First-principles data

[PBE] RbSrLaTeO₆ (space group F4̄3m): E_f = -2.12 eV/atom
[HSE06@PBE] MgCd₂S₃ (space group P3m1), with the lattice vectors of MgZn₂S₃: computed band gap = 2.98 eV
[MACE-MPA-0 (machine-learned potential)] Ca₂OsO₄ (space group Cmce): E_f = -2.21 eV/atom
[rSCAN] tetragonal BaO₂: computed E_g^dir = 2.657 eV
[LDA] Rb₄Ca₃CdCl₁₂ (space group Im3̄m): lattice constant a = 10.38 Å, ρ = 2.973 g/cm³, mean NN distance = 2.796 Å, minimum first-shell distance around Cd = 2.557 Å, longest Cd bond length in the first coordination shell = 2.557 Å
[PBE] GaAlAsSb (space group R3m), under biaxial strain of +2% in the (0001) plane (remark: without LO-TO splitting): maximum zone-center phonon frequency (no LO-TO splitting) = 307 1/cm
[SevenNet-0 (machine-learned potential)] IrCuAl₂ (space group P4/mmm): VRH shear modulus G = 20.59 GPa, aggregate Young's modulus Y (VRH) = 59.55 GPa, single-crystal elastic constant C11 = 242.1 GPa, single-crystal elastic constant C12 = 147.2 GPa, single-crystal elastic constant C13 = 169.5 GPa, single-crystal elastic constant C33 = 204.1 GPa
[PBE] KBiHf₂O₆ (space group Amm2), under biaxial strain of +2.4% in the (001) plane: atomic volume = 14.8 Å³ per atom
[HSE06@PBE] K2HgO2 (space group I4/mmm), +0.5% uniaxial strain along [110]: computed band gap = 3.58 eV
[PBEsol] ordered Sc₀.₅In₀.₅N (space group C2/m): atomic volume = 11.9 Å³ per atom
[PBE] 4H-SiC, under biaxial strain of -1% in the (112̄0) plane: atomic volume = 10.4 Å³ per atom [lab value: unstrained SiC (24-layer polytype, R3m): volume 10.37 Å³/atom (diffraction)]
[PBEsol] AgAl₄ (space group I4/mmm), with the lattice vectors of CuAl₄: ρλ product along [001] = 10.43 10⁻¹⁶ Ω m²
[vdW-DF-cx] TaMo₃As₄ (space group Cmc2₁), +2.25% shear, axes [001] and [010]: electronic density of states near the Fermi level (within about 0.4 eV) = 0.591 states/eV per atom
[PBE] InBN₂ (space group R3̄m): harmonic mean of the directional hole effective masses = 0.484 m0
[PBE] Y2Ni8GaAl (space group Cmmm), +1% biaxial strain in the (010) plane, other dimensions held: electronic density of states near the Fermi level (within about 0.4 eV) = 0.682 states/eV per atom
[PBE+U] Ag₄OS (space group P4̄3m): atomic volume = 22.3 Å³ per atom
[HSE06] BaSrHf2O6 (space group Imm2), on the lattice of BaSrTi2O6: computed E_g^dir = 5.809 eV
[PBE] NaCr4Bi12 (space group Immm): largest local magnetic moment (spin contribution) = 3.110 Bohr magnetons
[rev-vdW-DF2] AgCuAl2 (space group P2/m), +2.4% biaxial strain in the (001) plane (remark: doubtful): total density of states (TDOS) at E_F = 0.297 states/eV per atom
[PBE] TiNb (space group Pmmn) (remark: doubtful: it includes the strain energy of another functional's geometry): E_f = 0.11 eV/atom
[LDA] HfZrNi₂Sn₂ (space group R3m), uniaxial [0001] strain of -2%: computed band gap = 0.33 eV
[PBEsol] wurtzite BN, uniaxial [112̄0] strain of -1.5%: strain energy = 3.938 meV per atom, applied uniaxial stress (σ > 0 for tension) = -14.52 GPa
[rev-vdW-DF2] Zr2TaNbS4Se4, sheet (remark: doubtful): electronic density of states near the Fermi level (within about 0.2 eV) = 0.486 states/eV per atom
[PBE+U] Cr3MnP4O16 (space group Pm): atomic volume = 11.5 Å³ per atom
[WC] Mg₂CrB₆ (space group P6/mmm): magnetic moment per atom = 0.15 μB per atom
[PBEsol] Na2ScBiSb (space group P4/nmm), at 1 GPa: ΔV/V = -3.913 %
[GFN1-xTB (tight binding)] TiSi₆C₇ (space group R3m), +1.5% [0001] uniaxial strain, lateral dimensions fixed: average electron effective mass = 1.76 m0
[PBEsol] NbV₃O₈ (space group Cm): electronic density of states near the Fermi level (within about 0.4 eV) = 0.425 states/eV per atom, spin polarization ratio near the Fermi energy = 86.33 %
[r²SCAN] NbMoN₂ (space group P3̄m1), pressure: 10 GPa: atomic volume = 10.2 Å³ per atom
[PBE] VNiSi (space group F4̄3m): atomic volume = 13.7 Å³ per atom
[r²SCAN] CaGa₂ (space group Fd3̄m): atomic volume = 20.4 Å³ per atom
[MACE-MPA-0+D3(BJ) (machine-learned potential)] BiSb₃SeTe₅ (space group R3m): atomic volume = 31.2 Å³ per atom